First-principles data

YNi2B2C (No. 139) by DFT (r2SCAN) -> volumetric expansion from zero-point vibrations relative to the static lattice 0.75 % of volume, 300 K volume 10.86 Å^3/atom, crystal density (300 K) 6.11 g/cm^3, bulk modulus without zero-point or thermal effects 194 GPa, bulk modulus at 0 K 188 GPa, bulk modulus at 300 K 186 GPa; vs lab value: bulk modulus = 201.6 GPa (single crystal, 77 K, from ultrasonic single-crystal elastic constants)
Nb3B4 (No. 71) by DFT (r2SCAN) -> volumetric expansion from zero-point vibrations relative to the static lattice 0.67 % of volume, 300 K volume 10.55 Å^3/atom, crystal density (300 K) 7.24 g/cm^3, bulk modulus without zero-point or thermal effects 282 GPa, bulk modulus at 0 K 276 GPa, bulk modulus at 300 K 274 GPa; vs lab value: volume = 10.97 Å³/atom (diffraction), density = 7.33 g/cm³ (D7b, orthorhombic)
HfTiN2 (No. 123) by DFT (r2SCAN) -> volumetric expansion from zero-point vibrations relative to the static lattice 0.63 % of volume, 300 K volume 10.78 Å^3/atom, crystal density (300 K) 9.80 g/cm^3, bulk modulus without zero-point or thermal effects 281 GPa, bulk modulus at 0 K 275 GPa, bulk modulus at 300 K 271 GPa
Ti8CN7 (No. 225) by DFT (r2SCAN) -> volumetric expansion from zero-point vibrations relative to the static lattice 0.75 % of volume, 300 K volume 9.66 Å^3/atom, crystal density (300 K) 5.30 g/cm^3, bulk modulus without zero-point or thermal effects 291 GPa, bulk modulus at 0 K 283 GPa, bulk modulus at 300 K 280 GPa